{"compound": "monoclinic Hg3Cd4Te6I2", "space_group": "Cm, No. 8", "method": "r²SCAN", "average volume per atom [Å³ per atom]": 37}
{"compound": "CdSn2As2", "space_group": "P21", "method": "r2SCAN+rVV10", "average volume per atom [Å³ per atom]": 29}
{"compound": "SiSe3", "space_group": "P21/c", "method": "r2SCAN+rVV10", "average volume per atom [Å³ per atom]": 29}
{"compound": "orthorhombic ZrNbSi2", "space_group": "Pmmn, No. 59", "method": "r²SCAN", "average volume per atom [Å³ per atom]": 16}
{"compound": "KCuMnF6", "space_group": "P42/mmc", "method": "r2SCAN+U", "average volume per atom [Å³ per atom]": 14}
{"compound": "LaRhSiO5", "space_group": "C2/c", "system": "no spin", "method": "r²SCAN", "average volume per atom [Å³ per atom]": 12}
{"compound": "monoclinic Nb2MoO6", "space_group": "P21/m, No. 11", "method": "HSE06", "average volume per atom [Å³ per atom]": 11}
{"compound": "tetragonal NaMgIrH6", "space_group": "P4/nmm, No. 129", "method": "r²SCAN", "average volume per atom [Å³ per atom]": 9}
{"compound": "Co3Ni7", "space_group": "C2/m", "method": "r²SCAN", "average volume per atom [Å³ per atom]": 11}
{"compound": "tetragonal HfAgSn2", "space_group": "P4/mmm, No. 123", "method": "r²SCAN", "average volume per atom [Å³ per atom]": 24}
{"compound": "tetragonal CuIr2O6", "space_group": "P42/mnm, No. 136", "method": "r2SCAN+U+rVV10", "average volume per atom [Å³ per atom]": 10}
{"compound": "rhombohedral Tl2Sb4S", "space_group": "R-3m, No. 166", "method": "r2SCAN+rVV10", "average volume per atom [Å³ per atom]": 30}
{"compound": "orthorhombic Ag3Al", "space_group": "Pmma, No. 51", "system": "without spin polarization", "method": "r²SCAN", "average volume per atom [Å³ per atom]": 17}
{"compound": "beta-cristobalite SiO2", "space_group": "I-42d", "method": "HSE06", "average volume per atom [Å³ per atom]": 15, "experiment": "SiO2 (P3221): volume = 12.58 Å³/atom (298 K, diffraction)"}
{"compound": "monoclinic MnAl3N4", "space_group": "Pm, No. 6", "method": "r²SCAN", "average volume per atom [Å³ per atom]": 11}
{"compound": "orthorhombic LaTh2As3Te", "space_group": "P212121, No. 19", "method": "r2SCAN+rVV10", "average volume per atom [Å³ per atom]": 27}
{"compound": "monoclinic AlZr2Se6", "space_group": "C2/m, No. 12", "method": "r2SCAN+rVV10", "average volume per atom [Å³ per atom]": 25}
{"compound": "orthorhombic Cu3MoO3", "space_group": "Pmm2, No. 25", "method": "r²SCAN", "average volume per atom [Å³ per atom]": 13}
{"compound": "monoclinic LiBC2O6", "space_group": "C2, No. 5", "method": "r²SCAN", "average volume per atom [Å³ per atom]": 11}
{"compound": "tetragonal BaFeSn", "space_group": "P4/nmm, No. 129", "method": "r²SCAN", "average volume per atom [Å³ per atom]": 30}
{"compound": "MgCoC", "space_group": "P63/mmc", "method": "r²SCAN", "average volume per atom [Å³ per atom]": 11}
{"compound": "hexagonal Cr3GeTe3", "space_group": "P63/m, No. 176", "method": "r²SCAN", "average volume per atom [Å³ per atom]": 25}
{"compound": "orthorhombic CoGaSb2", "space_group": "Cmce, No. 64", "method": "r2SCAN+rVV10", "average volume per atom [Å³ per atom]": 20}
{"compound": "orthorhombic LaCoInO5", "space_group": "Pnma, No. 62", "method": "r2SCAN+U", "average volume per atom [Å³ per atom]": 14}